Simulation summary

We ran r2SCAN+rVV10, from the optical spectrum on AcBiTe₄ [P4/nmm] and found that its plasma energy of the free electrons is 6.33 eV.
We ran r2SCAN+rVV10 on L12 La3In [Pm-3m] and found that its volume is 32.0 Å³/atom. As measured, it has a volume of 32.88 Å³/atom (diffraction).
When AgZn [Pnma] is calculated with PBEsol, quasi-harmonic to first order, the mean linear thermal expansion at 300 K by PBEsol is 20.6 10⁻⁶/K and the mean Grüneisen parameter at 300 K by PBEsol is 2.55.
When CuAuAl₂Te₄ [I4̄2m] is calculated with r²SCAN, the formation energy is -0.37 eV/atom.
When Tl₄V₂O₇ [R3̄m] is calculated with r2SCAN+rVV10, the volume is 19.9 Å³/atom. Measurements on Tl4V2O7 (P-3m1) find a volume of 18.17 Å³/atom (293 K, diffraction).
We ran r²SCAN on MgHfRh₂ [Fm3̄m] and found that its share of sunlight that a flat surface absorbs is 41 %, its plasmonic quality −ε1/ε2 at 633 nm is 0.79, its reflectance at 633 nm is 61 %, its transmittance of daylight through a film 10 nm thick is 48 %, its contrast of the reflectance between polarisations at 633 nm is 0 points and its ratio of the second-greatest to the greatest of the three principal plasma energies is 1.
We ran r²SCAN on CsAsO₂ [Pc] and found that its net magnetic moment is 0.00 μB/atom.
When Rh5Sn7 [I4mm] is calculated with r²SCAN, the volume is 19.7 Å³/atom.
When SrPd₃As [P4mm] is calculated with r²SCAN, the formation energy is -0.74 eV/atom.
We ran HSE06 with spin-orbit coupling on AgPb2SeI3 [P3m1] and found that its overall share of the conduction edge's spins on one axis in HSE06 is 50 %, its valley splitting of the valence edge in HSE06 is 0.000 meV and its excess of the least direct gap over the band gap with spin-orbit coupling in HSE06 is 0.00 eV.
When CaPd₂Zn₂ [I4/mmm] is calculated with r²SCAN, the volume is 18.6 Å³/atom.
We ran r²SCAN on Ti₂Fe₃Sn [P3̄m1] and found that its formation energy is -0.16 eV/atom.
When NaMnBi [P63mc] is calculated with r2SCAN+rVV10, the formation energy is -0.20 eV/atom.
We ran r²SCAN on Sc3SnN [Pm-3m] and found that its phonon-limited resistivity at 300 K along the best direction in r2SCAN is 33.23 μΩ cm, its ratio of the highest to the lowest resistivity by direction in r2SCAN is 1, its phonon-limited resistivity at 77 K by Ziman's formula in r2SCAN is 3.75 μΩ cm, its rise of the phonon-limited resistivity with temperature at 300 K in r2SCAN is 0.39 % per K, its Drude lifetime of the electrons at 300 K is 10.7 fs and its plasma energy in r2SCAN is 3.71 eV.
When RbSc₅Te₈ [C2/m] is calculated with r2SCAN+rVV10, the net magnetic moment is 0.00 μB/atom.
When IrAsSe [Pmn2₁] is calculated with PBE with spin-orbit coupling, the band gap with spin-orbit coupling in PBE is 0.36 eV.
We ran HSE06 on CsBa₂LuS₄ [Cmmm] and found that its computed band gap is 2.91 eV.
We ran r²SCAN on nickeline (NiAs) [P63/mmc] and found that its computed band gap is 0.00 eV. In the lab, it shows a band gap of 0 eV (niccolite, metallic, no gap).
When RbAc₂CuTeSe₃ [Cmcm] is calculated with r²SCAN, the net magnetic moment is 0.00 μB/atom.
When Cs4CaF6 [R-3m] is calculated with r2SCAN, of the electrons alone, at long wavelengths, the refractive index is 1.469 and the birefringence is 0.016.
When BiTa2TeSe3 [R3m] is calculated with r2SCAN+rVV10, the net magnetic moment is 0.00 μB/atom.
We ran r2SCAN+rVV10, averaged at 300 K on HgScAsI₂ [P3m1] and found that its mean hole mass is 1.38 mₑ.
When tetragonal WSi2 [I4/mmm] is calculated with r2SCAN+rVV10, the net magnetic moment is 0.00 μB/atom.
When TaFeP [Pnma] is calculated with r²SCAN, the formation energy is -0.73 eV/atom.